First-principles data

According to r2SCAN+rVV10, cubic K$_2$Pb$_2$Te$_3$ (#199) has an elastic shear modulus of 12 GPa and an E-modulus of 30 GPa.
According to r2SCAN+rVV10, orthorhombic HgGeTe (100) (#62) has an ionisation energy of 4.4 eV.
According to r2SCAN+rVV10, orthorhombic Sr$_3$GeS$_4$ (#31) has a calculated band gap of 2.3 eV.
At the r²SCAN level, PdIn3 (Cmcm) shows a calculated band gap of 0.0 eV.
According to HSE06, monoclinic CuSi$_2$Sb$_3$ (#9) has a calculated band gap of 0.1 eV.
At the the study of a defect (r2SCAN+rVV10, against HSE06's band edges) level, Pd$_{In}$ in wurtzite indium monoantimonide shows a ΔE$_f$ of the defect at midgap under optimal growth conditions for its formation of 2.00 eV.
According to r²SCAN, monoclinic Gd$_2$ZrO$_5$ (#14) has a density ρ of 7.28 g/cm^3, a ΔE vs. competing phases of 37 meV/atom and an energy of cohesion of 7.21 eV per atom.
At the r²SCAN level, cubic Ir$_2$BeAl (110) (#225) shows a work function of 5.0 eV.
According to HSE06, Bi3Te2S (P-3m1) has a calculated direct band gap of 0.16 eV.
At the BEEF-vdW, on RPBE's structures level, rhombohedral Tb$_2$Au$_2$Zn$_{15}$ (0001) (#166) shows an OH adsorption energy (BEEF-vdW) of -1.21 eV, a BEEF-vdW chlorine adsorption energy E$_{ads}$ of -1.87 eV and a BEEF-vdW adsorption energy difference E$_{ads}$(Cl) − E$_{ads}$(OH) of -0.65 eV.
At the r2SCAN+rVV10 level, monoclinic Cd$_2$Ge$_2$SbP$_3$ (#5) shows a calculated band gap of 0.7 eV.
At the r2SCAN+rVV10 level, cubic Gd$_4$As$_3$ (#220) shows a density ρ of 8.38 g/cm^3, a ΔE vs. competing phases of 3 meV/atom, an energy of cohesion of 5.27 eV per atom and a total DOS at the Fermi energy of 0.13 per eV per atom.
According to r²SCAN, the (2-1-12) surface of Nb10Ge6C (P-31m) has a specific surface energy of 2.0 J/m^2.
According to r2SCAN+U+rVV10, tetragonal CaCu$_2$O$_2$ (#141) has a formation energy of -1.6 eV per atom.
According to r2SCANh, triclinic Cu$_{16}$Ga$_{15}$AlTe$_{16}$S$_{16}$ (#1) has a calculated band gap of 1.6 eV.
At the r2SCAN+rVV10 level, tetragonal Mg$_2$Cd$_2$Te$_3$Se (#115) shows an average volume per atom of 32 Å3/atom.
As measured, La2O2Se (P-3m1) has a volume of 20.44 Å³/atom (diffraction). According to HSE06, La2O2Se (P-3m1) has an average volume per atom of 21 Å3/atom.
At the r2SCAN+rVV10 level, the (110) surface of Ga8BiSb7 (F-43m) shows a specific surface energy of 0.7 J/m^2.
At the PBEsol against the same mixture relaxed again level, cubic Ba$_3$Ir$_4$In$_4$ (#217) (compare: mixture) shows a PBEsol decomposition energy ΔE$_{decomp}$ (compound minus competing-phase mixture) of 20 meV/atom.
At the HSE06 with spin-orbit coupling where it matters, at 300 K level, cubic AcAlO$_3$ (#221) shows an electron density-of-states effective mass (HSE06) of 0.68 m_0.
According to vdW-DF-cx, Bi4GeS7 (P-3m1) has a density ρ of 6.36 g/cm^3 and a ΔE vs. competing phases of 34 meV/atom.
At the LDA level, tetragonal Hf$_4$N$_5$ (100) (#87) shows a specific surface energy of 1.9 J/m^2.
At the r²SCAN level, orthorhombic TiReB (#63) shows a formation energy of -0.8 eV per atom.
According to HSE06, trigonal gallium orthoborate (GaBO$_3$) (#152) has a formation energy of -2.2 eV per atom.
At the r²SCAN level, 6H-SrIrO$_3$ (#15) shows a largest atom-resolved magnetic moment of 0.61 Bohr magnetons, a spontaneous magnetization of 0.18 T, a Fermi-level spin polarization magnitude of 79 % and an energy of the lowest non-ferromagnetic order relative to the ferromagnetic state of 5 meV per magnetic atom.
Experimentally, YRe2 (C14, P63/mmc) has a band gap of 0 eV (a metal, no gap). At the r²SCAN level, YRe2 (P63/mmc) (no spin) shows a calculated band gap of 0.0 eV.
At the r²SCAN level, orthorhombic BaIrGa$_3$ (#74) shows a formation energy of -0.6 eV per atom.
At the r2SCAN+U level, monoclinic Ni$_{15}$CoSi$_8$O$_{32}$ (#12) shows an elastic shear modulus of 109 GPa and an E-modulus of 281 GPa.
At the r2SCAN+D4 level, rhombohedral Sb$_3$AsTe$_3$ (#166) shows an elastic shear modulus of 20 GPa and an E-modulus of 51 GPa.
At the r²SCAN level, Ga4As3N (P-43m) shows a formation energy of -0.3 eV per atom.
According to r2SCAN+rVV10, La4Mg (I4/mmm) has an incompressibility of 27 GPa.
According to r2SCAN+U, tetragonal rubidium iron tetrafluoride (RbFeF$_4$) (#123) has a density ρ of 3.71 g/cm^3 and a ΔE vs. competing phases of 18 meV/atom.